Simulation summary

Fe<sub>2</sub>GaO<sub>4</sub> in Imma, (001) in-plane biaxial strain of +1.2% by DFT (PBE) (remark: doubtful) -> density of states N(E) averaged over approximately E<sub>F</sub> ± 0.4 eV 0.528 states/eV per atom, near-E<sub>F</sub> spin polarization 2.29 %
AlSn in P-6m2 by r2SCAN meta-GGA (remark: doubtful: it includes the strain energy of another functional's geometry) -> ΔE relative to C2/m 25.00 meV/atom
Ba2SrTi3O9 in P4mm, +1.6% biaxial strain in the (001) plane by DFT-LDA -> unit-cell parameter a 3.974 Å, lattice parameter c 11.63 Å, theoretical density 5.877 g/cm^3, mean nearest-neighbour distance 2.119 Å, minimum distance from O to its nearest neighbors 1.893 Å, maximum first-shell bond length around oxygen 1.987 Å
Mo<sub>3</sub>Al in Immm, shear strain of +3% between the [010] and [001] directions by DFT (PBE) -> density of states N(E) averaged over approximately E<sub>F</sub> ± 0.2 eV 0.772 states/eV per atom, average v<sub>F</sub> 3.679 10⁵ m/s, energy difference ΔE with respect to the unstrained lattice 3.010 meV/atom, shearing stress (τ) 2.046 GPa
CoNi3Si2 in P21/m by DFT (PBEsol) -> density of states N(E) averaged over approximately E<sub>F</sub> ± 0.4 eV 0.507 states/eV per atom
O6 Ru1 Sn1 Sr2 in I4/m, no. 87 by DFT (PBEsol) -> average volume per atom 13 Å3/atom
Sn<sub>2</sub>CO<sub>2</sub> in I-4m2 by MACE-MPA-0+D3(BJ) (machine-learned potential) (remark: doubtful: the cell is unstable against strain in DFT) -> second-order elastic constant C<sub>44</sub> 10.27 GPa, Poisson's ratio from the Hill-averaged bulk and shear moduli 0.370
ordered InTe<sub>0.25</sub>Se<sub>0.5</sub>S<sub>0.25</sub> in P3m1 by SevenNet-l3i5+D3(BJ) (machine-learned potential) (remark: without LO-TO splitting) -> maximum zone-center phonon frequency (no LO-TO splitting) 244 cm^-1
CdI2-type MgI<sub>2</sub> in P-3m1, (0001) in-plane biaxial strain of +1.6%, no out-of-plane cell relaxation by r2SCAN+D3(BJ) (remark: without LO-TO splitting) -> maximum zone-center phonon frequency (no LO-TO splitting) 254 cm^-1
CaSn<sub>2</sub>CdO<sub>4</sub> in Pm by DFT (PBE) -> reciprocal of the direction-averaged inverse hole effective mass 1.295 m0
NaCuH<sub>2</sub>O<sub>2</sub> in C2 by DFT (PBEsol) (remark: doubtful) -> density of states N(E) averaged over approximately E<sub>F</sub> ± 0.2 eV 0.076 states/eV per atom
ordered MgS<sub>0.6</sub>Se<sub>0.4</sub> in R3m by PET-MAD-S 1.6+D3(BJ) (machine-learned potential) -> lowest ω<sub>opt</sub>(Γ) (< 0 if imaginary) 39.65 cm^-1
Ba<sub>2</sub>RuVO<sub>6</sub> in P4/mmm, [110] axis strained uniaxially by +1% by DFT (PBE) (remark: doubtful) -> near-E<sub>F</sub> spin polarization -5.04 %
MgPb in Pmma, (001) in-plane biaxial strain of +1.5% by DFT (PBEsol) -> average volume per atom 26 Å3/atom
La<sub>2</sub>PtO<sub>4</sub> in I4/mmm, fixed La<sub>2</sub>NiO<sub>4</sub> cell by DFT (PBEsol) -> density of states N(E) averaged over approximately E<sub>F</sub> ± 0.2 eV 0.151 states/eV per atom
Pb<sub>2</sub>F<sub>2</sub>ClBr in P4mm by DFT (PBEsol) -> reciprocal of the direction-averaged inverse hole effective mass 1.302 m0
ordered WS<sub>0.5</sub>Se<sub>1.5</sub>, two-dimensional crystal by HSE06 hybrid DFT -> calculated band-gap energy 2.0 eV
HfNiSn in F-43m, on the lattice of HfPdSn by DFT (PBE) (remark: without LO-TO splitting) -> maximum zone-center phonon frequency (no LO-TO splitting) 175 cm^-1
Ga3AlO6 in Cm, +2.25% shear strain between [100] and [010] by HSE06@PBE -> calculated band-gap energy 4.5 eV [expt.: Al0.5Ga1.5O3 (alloy, monoclinic beta, C2/m): band gap = 5.15 eV (film, XPS energy loss onset)]
ordered In<sub>0.5</sub>Ga<sub>0.5</sub>Te in I222, (010) in-plane biaxial strain of -1% by DFT (PBEsol) -> energy difference ΔE with respect to the unstrained lattice 1.194 meV/atom, mean in-plane stress (negative in compression) -0.640 GPa
Pt<sub>2</sub>Bi<sub>3</sub> in P6<sub>3</sub>/mmc by DFT-LDA -> density of states N(E) averaged over approximately E<sub>F</sub> ± 0.2 eV 0.477 states/eV per atom
MgZn<sub>2</sub>O<sub>3</sub> in Imm2, shear strain of +1.8% between the [001] and [100] directions by rigid-ion Morse (force field) -> energy difference ΔE with respect to the unstrained lattice 0.772 meV/atom, shearing stress (τ) 1.167 GPa
FeCoB<sub>2</sub> in Amm2 by DFT (PBE) -> average volume per atom 8 Å3/atom
Li<sub>2</sub>Cu<sub>4</sub>BiAsO<sub>8</sub> in P4mm by SevenNet-0 (machine-learned potential) -> average volume per atom 12 Å3/atom